Formula, Space group, Case, expt., Method, Remark, Result
hexagonal FePt₂Ni, P6̄m2, -, -, revPBE, -, density of states within about 0.2 eV of the Fermi energy 1.052 states/eV per atom; average band velocity magnitude at E_F 3.080 10⁵ m/s; spin polarisation in the vicinity of the Fermi level -61.04 %; highest spin moment of any atom 2.914 μB
La2RuAlO6, P4/mmm, -, -, r²SCAN+rVV10, -, density of states within about 0.2 eV of the Fermi energy 0.165 states/eV per atom; spin polarisation in the vicinity of the Fermi level -86.79 %
orthorhombic FeNi₇, Cmmm, uniaxial strain ∥ [001]: +1.2%, -, DFT (PBEsol), -, "density of states within about 0.2 eV of the Fermi energy 1.272 states/eV per atom; spin polarisation in the vicinity of the Fermi level -72.64 %; highest spin moment of any atom 2.748 μB; strain energy per atom 1.253 meV/atom; σ (uniaxial, tension positive) 3.189 GPa"
cubic Ni₂FeSi, Fm3̄m, using the Ru₂FeSi cell parameters, -, r2SCAN meta-GGA, -, density of states within about 0.2 eV of the Fermi energy 0.649 states/eV per atom; average band velocity magnitude at E_F 4.132 10⁵ m/s; spin polarisation in the vicinity of the Fermi level -34.86 %; highest spin moment of any atom 3.188 μB
β-NiZn, Pm3̄m, -, -, DFT (PBE), -, density of states within about 0.2 eV of the Fermi energy 0.598 states/eV per atom; average band velocity magnitude at E_F 4.424 10⁵ m/s
cubic AuO₂, Fm3̄m, -, -, r2SCAN meta-GGA, -, density of states within about 0.2 eV of the Fermi energy 0.801 states/eV per atom; average band velocity magnitude at E_F 3.365 10⁵ m/s
VSnSe₄, -, sheet, -, rev-vdW-DF2, -, density of states within about 0.2 eV of the Fermi energy 0.505 states/eV per atom; spin polarisation in the vicinity of the Fermi level 55.83 %; highest spin moment of any atom 0.914 μB
MoVS2Se2, P-6m2, -, -, PBE+rVV10L, -, density of states within about 0.2 eV of the Fermi energy 0.429 states/eV per atom; spin polarisation in the vicinity of the Fermi level -44.14 %; highest spin moment of any atom 0.650 μB
tetragonal Cu₂Mn₂AsSb, P4mm, -, -, DFT (PBE), not the ground state, density of states within about 0.2 eV of the Fermi energy 0.632 states/eV per atom; spin polarisation in the vicinity of the Fermi level -26.24 %; highest spin moment of any atom 2.209 μB
NiAs-type TiAs, P63/mmc, -, -, DFT (PBEsol), -, density of states within about 0.2 eV of the Fermi energy 0.847 states/eV per atom; average band velocity magnitude at E_F 2.609 10⁵ m/s
fcc Ni, -, -, "ordered moment = 0.62 μB (for Ni, neutron scattering)", DFT-LDA, -, density of states within about 0.2 eV of the Fermi energy 1.796 states/eV per atom; average band velocity magnitude at E_F 2.685 10⁵ m/s; spin polarisation in the vicinity of the Fermi level -79.21 %; highest spin moment of any atom 0.616 μB
ScGe2InTe5, P3m1, -, -, optB88-vdW, -, density of states within about 0.2 eV of the Fermi energy 0.408 states/eV per atom